We ran LDA on cubic Cr3Si (space group Fm-3m) (+1.6% uniaxial strain along [001]) and found that its magnetic moment is 0.00 μB/atom. When Co4MnNi3B4 (space group Amm2) is calculated with r2SCAN, the magnetic moment is 0.71 μB/atom. When cubic CrCo2Zn (space group Fm-3m) is calculated with TM, the magnetic moment is 0.52 μB/atom. When hexagonal Ti6SnTe2 (space group P-62m) is calculated with WC, the magnetic moment is 0.14 μB/atom. We ran r2SCAN on LiRuF6 (space group P312) (-1.2% biaxial strain in the (0001) plane) and found that its magnetic moment is 0.38 μB/atom. When cubic TiPtCoAl (space group F-43m) is calculated with SCAN (remark: not the ground state), the magnetic moment is 0.50 μB/atom. We ran PBEsol on MgRuO4Cl (space group C2/m) and found that its magnetic moment is 0.14 μB/atom. When hexagonal TiGe (space group P-6m2) (on the lattice of SnGe) is calculated with HSE06, the magnetic moment is 0.25 μB/atom. We ran HSE06 on L12 CoPt3 (+3% biaxial strain in the (001) plane, other dimensions held) and found that its magnetic moment is 0.87 μB/atom. In the lab, unstrained Co0.25Pt0.75 (Pm-3m) shows a saturation moment per atom of 0.7 μB. We ran PBEsol on monoclinic Cr6AlGa2C3 (space group C2/m) and found that its magnetic moment is 0.33 μB/atom. We ran v2-sregTM on hexagonal VZn2 (space group P6/mmm) (on the lattice of VCu2) and found that its magnetic moment is 0.48 μB/atom. When Fr2Mn2BrCl5 (space group Amm2) (+1.6% uniaxial strain along [100]) is calculated with PBEsol (remark: not the ground state), the magnetic moment is 1.00 μB/atom. When cubic MnZrF6 (space group Fm-3m) (+0.5% biaxial strain in the (001) plane) is calculated with HSE06, the magnetic moment is 0.62 μB/atom. When tetragonal VPd6In (space group P4/mmm) is calculated with PBEsol, the magnetic moment is 0.02 μB/atom. We ran optB86b-vdW on monoclinic NiAl2S4 (space group C2/m) and found that its magnetic moment is 0.00 μB/atom. We ran r2SCAN on orthorhombic Fe2BC (space group Amm2) and found that its magnetic moment is 1.30 μB/atom. We ran r2SCAN on TaCo2Ni (space group P4/mmm) and found that its magnetic moment is 0.22 μB/atom. When TaTiNi2Ge4 (space group P4mm) (at 10 GPa) is calculated with PBEsol, the magnetic moment is 0.05 μB/atom. When cubic TiMn2Ga (space group Fm-3m) (+1.2% biaxial strain in the (001) plane) is calculated with LDA (remark: doubtful), the magnetic moment is 0.74 μB/atom. We ran HSE06 on orthorhombic Rh2Ni3 (space group Immm) (-0.5% biaxial strain in the (100) plane) and found that its magnetic moment is 1.07 μB/atom. When triclinic CoAgGaSe2S (space group P1) is calculated with PBEsol+SOC (remark: not the ground state), the magnetic moment is 0.48 μB/atom. We ran PBEsol+SOC on trigonal TiMn2O6 (space group P-31m) (remark: not the ground state) and found that its magnetic moment is 0.67 μB/atom. When tetragonal FePdCu2 (space group P4mm) is calculated with TM, the magnetic moment is 0.78 μB/atom. When GdOCl (space group P4/nmm) is calculated with PBEsol+SOC, the magnetic moment is 2.32 μB/atom.